Simulation summary

GGA-PBE gives YCd₄BiO₄ (#123) a bulk modulus B0 of 69 GPa. GGA-PBE predicts that Ag₂SnCSiO₇ (#11) (remark: doubtful: it includes the strain energy of another functional's geometry) has a ΔHf of -1.33 eV atom⁻¹. r²SCAN predicts that SnGeO₄ (#113) has a C44 of 117.4 GPa, a ν_VRH of 0.276, a polycrystalline longitudinal sound velocity of 7.580 km/s, a vt (polycrystal) of 4.219 km/s and a Debye characteristic temperature from elastic data of 635.7 K. r²SCAN gives PtRuNi₂Si₄ (#6) (remark: doubtful: it includes the strain energy of another functional's geometry) a ΔHf of -0.59 eV atom⁻¹. GGA-PBE predicts that MnCr₂O₄ (#109) has a CBM effective mass of 1.21 m₀. GGA-PBE gives Hf5CrSb9 (P4/n) a unit-cell edge length a of 9.050 angstrom and a cell length c of 8.604 angstrom. rSCAN predicts that Ba2Si (Fm-3m) (+1.5% biaxial strain in the (001) plane) (remark: doubtful: so small a gap may close between the k-points) has a theoretical E_gap of 0.09 eV. rev-vdW-DF2 predicts that a two-dimensional structure of Pb₂SSe (constrained to the Sn₂SSe lattice) has an average nearest-neighbor distance of 2.849 angstrom, a vertical distance between the top and bottom atoms of 8.923 angstrom and an avg. NN distance at the Pb site (3 neighbors) of 2.954 angstrom. GGA-PBE predicts that CdPbBi₂ (#115) has a ⟨vF⟩ of 6.241 10⁵ m/s. GGA-PBE predicts that B11 TiAg ((110) in-plane biaxial strain of -0.8%) has a mean atomic volume of 17.5 Å³ per atom. In the lab, unstrained TiAg (P4/mmm) shows a volume of 17.17 Å³/atom (diffraction). PBE+D3(BJ) predicts that InGa₃S₄ (#156) (+3% uniaxial deformation along [1-100], cell otherwise fixed) has an average nearest-neighbor distance of 2.412 angstrom, a minimum distance from Ga to its nearest neighbors of 2.382 angstrom and a maximum first-shell bond length around gallium of 2.623 angstrom. HSE06@PBE gives CdCl₂ (#166) ((0001) in-plane biaxial strain of +1.5%) a theoretical Eg^dir of 4.733 eV. In the lab, unstrained CdCl2 (R-3m) shows a band gap of 6.4 eV (single crystal, near-normal-incidence reflectance).